- F6Fr3Ir(1 1 0) (Fm-3m), film thickness 13.6 Å: HSE12s (remark: doubtful: the cells may differ in a second way, such as a distortion that only some of them made, so their differences needn't come from the stated change) ionization potential 4.91 eV
- ordered Hg0.25Zn0.75Te(0 1 0) (Cm), film thickness 6.5 Å: BEEF-vdW ionization potential 5.39 eV
- Y2NiAs2 (P63/mmc), (11-20) surface, 8.1 Å film: HSE03 ionization potential 3.89 eV
- Al2As2Sr(11-20) (P63/mmc), film thickness 8.0 Å: r²SCAN ionization potential 3.59 eV
- AuI7Pb2(1 0 0) (P-1), film thickness 4.3 Å: GGA-PBEsol ionization potential 5.90 eV
- HfTiSe4, sheet: SCAN ionization potential 5.56 eV
- Pt3S2Se3Te (Cm), 2D sheet, 3 layers thick: r2SCAN+D3(BJ) (remark: doubtful) ionization potential 4.74 eV
- Bi2F8Ni (C2/m), 2D sheet, 2 layers thick: HSE (remark: not the ground state) ionization potential 9.16 eV
- Ba3SiO (Pnma), (001) surface, 11.1 Å film: GGA-PBEsol ionization potential 1.80 eV
- As4BeSn2Zn(1 0 0) (I-4), film thickness 11.4 Å: r²SCAN ionization potential 5.08 eV
- CdMgTe3Zn(0 1 0) (Imm2), film thickness 8.9 Å: DFT-LDA ionization potential 5.60 eV
- orthorhombic Sb2Se3 (Pnma), 2D sheet, 1 monolayer: r2SCAN+D4 ionization potential 5.36 eV [measured: Sb2Se3 (orthorhombic, Pbnm setting, Pnma): ionisation energy 5.13 eV ((100) face, XPS valence band edge and secondary electron cut-off)]
- Al2AsIn3P4(0 1 0) (Imm2), film thickness 6.1 Å: HISS ionization potential 5.76 eV
- BaMgO2(0 0 1) (Pnma), film thickness 18.0 Å: GGA-PBEsol ionization potential 4.90 eV
- ordered HfSe1.25Te0.75 (Pm), 2D sheet, 1 monolayer: TM ionization potential 4.98 eV
- TiSn4S9Se (Cm), sheet, 2 layers: r2SCAN+rVV10 ionization potential 6.41 eV
- LaLi2NaP2(10-10) (P-3m1), film thickness 11.1 Å: HISS ionization potential 4.44 eV
- Ba2SiO2S2 (P21/m), (010) surface, 15.1 Å film: GGA-PBEsol ionization potential 5.52 eV
- ordered Hf0.5Zr0.5S2 (C2/c), 2D sheet, 1 monolayer: rVV10 ionization potential 6.56 eV
- Ga2InP2Sb(1 0 0) (Imm2), film thickness 8.1 Å: WC ionization potential 4.77 eV
- ClScSe, 2D sheet: HSE12 ionization potential 6.81 eV
- Pb3Se2Te (P-3m1), (11-20) surface, 8.8 Å film: HSE12s ionization potential 5.14 eV
- N2OTaY(1 0 0) (Pnma), film thickness 5.7 Å: r2SCAN+D3(BJ)-ATM ionization potential 4.88 eV
- Be2SSe4Zn3(0 1 0) (Cm), film thickness 3.8 Å: WC ionization potential 6.06 eV
- Al3As3InSb(11-20) (R3m), film thickness 8.4 Å: HSE ionization potential 5.48 eV
- B2O9S2, neutral boron-site vacancy in a sheet, 52 atoms per supercell: GGA-PBEsol (remark: doubtful) ionization potential 9.05 eV
- O4SeSr(0 0 1) (I41/a), film thickness 12.1 Å: r²SCAN ionization potential 7.52 eV
- SrAs (P-6m2), (11-20) surface, 14.4 Å film: r2SCAN+SOC ionization potential 2.51 eV
- GeSb2Te4 (Pbam), sheet, 2 layers: DFT-LDA ionization potential 4.48 eV
- SrIrGaO6 (P312), (11-20) surface, 10.3 Å film: GGA-PBEsol ionization potential 5.85 eV
- Co2CuF8Sr(0 1 0) (Cmmm), film thickness 3.6 Å: r²SCAN ionization potential 5.57 eV
- MgCd2Hg2S5 (I-4m2), (100) surface, 6.2 Å film: GGA-PBEsol ionization potential 5.60 eV